Computed values

Formula & Symmetry & Case & Theory & Remark & Result & lab value \\
\hline
TiWCo4 & F-43m & -2% uniaxial strain along [110] & EAM (force field) & - & mean atomic volume 13 Å^3/atom & - \\
MgZnO2 & P-4m2 & -3% biaxial strain in the (001) plane & PBEsol0 & - & calculated bandgap energy 4.4 eV & MgZnO2 (alloy, P63mc): band gap 4.5 eV (film) \\
CrN & P-6m2 & +1.2% biaxial strain in the (11-20) plane & PBE & - & lattice constant a 2.701 Å; c-axis lattice parameter 2.627 Å; density 6.660 g cm⁻³; mean nearest-neighbour (NN) spacing 2.029 Å; shortest Cr–neighbor distance in the first coordination shell 2.029 Å; longest Cr–X distance (X = first-shell neighbor) 2.044 Å & unstrained CrN (fcc, Fm-3m): density 6.14 g/cm³ \\
Ge₂TaZr & R3̄m & - & revPBE & - & mean atomic volume 20 Å^3/atom & - \\
orthorhombic PtRu$_{11}$ & #25 & +0.75% [100] uniaxial strain & PET-OMat-S (machine-learned potential) & - & strain energy 1.043 meV/atom; uniaxial stress (tension positive) 3.168 GPa & - \\
rhombohedral Mg$_{2}$SSe & #160 & - & PBEsol & without LO-TO splitting & maximum zone-center phonon frequency (no LO-TO splitting) 382 cm-1 & - \\
tetragonal WSe$_{3}$ & #113 & -1.6% (001) biaxial strain & PBE+D3(BJ) & doubtful: the gap is so narrow that the bands may be crossed or inverted & calculated bandgap energy 0.0 eV & - \\
rhombohedral HfSiO$_{4}$ & #166 & - & HSE06 & - & calculated bandgap energy 3.2 eV & HfSiO4 (amorphous): band gap 6.0 eV \\
orthorhombic Ti$_{2}$N$_{2}$O & #36 & - & MACE-MPA-0 (machine-learned potential) & - & G$_{Hill}$ 25.73 GPa; VRH Young's modulus 68.73 GPa; ν (Hill average) 0.336; longitudinal sound speed in the polycrystalline material 6.145 km/s; aggregate shear-wave velocity V$_{S}$ 3.057 km/s; θ$_{D}$ from elastic constants 398.3 K & - \\
GeHgMg₂O₄ & R3m & - & PBE & - & mean atomic volume 14 Å^3/atom & - \\
PbGeSSe & Pmn21 & +3% shear strain between [001] and [100] & PBEsol & - & hole eff. mass (directional harmonic avg.) 0.487 m0; strain energy 3.416 meV/atom; τ$_{shear}$ 1.564 GPa & - \\
hexagonal Sn$_{11}$AlCo$_{12}$Zr$_{2}$ & #187 & - & PBE & - & maximum local spin moment 0.000 Bohr magnetons & - \\